DFT results

* vanadium nitride VN in P6₃mc, hexagonal, 8 GPa: DFT (PBE) volume 10 Å^3/atom; vs expt.: VN (Fm-3m) at ambient pressure: volume 8.82 Å³/atom (293 K, diffraction)
* Co2RuSi6 in P-3m1: MACE-MPA-0 (machine-learned potential) volume 14 Å^3/atom
* GeTa₄C₄Sn in P3m1, trigonal: MACE-MPA-0 (machine-learned potential) volume 16 Å^3/atom
* lithium vanadium niobium oxide Li₂VNbO₆ in R-3, rhombohedral: SevenNet-l3i5 (machine-learned potential) volume 10 Å^3/atom
* CaMgNH in I4₁md, tetragonal, -1.5% isotropic strain within the (100) plane: PBE+D3(BJ) volume 13 Å^3/atom
* LuAlO3 in I4/mcm: MACE-MPA-0 (machine-learned potential) volume 10 Å^3/atom
* SiGe in P3m1, trigonal: PET-OMAD-S (machine-learned potential) volume 21 Å^3/atom
* Mn₃Cu₃Sn₂ intermetallic in P-6m2, hexagonal: DFT (PBE) volume 15 Å^3/atom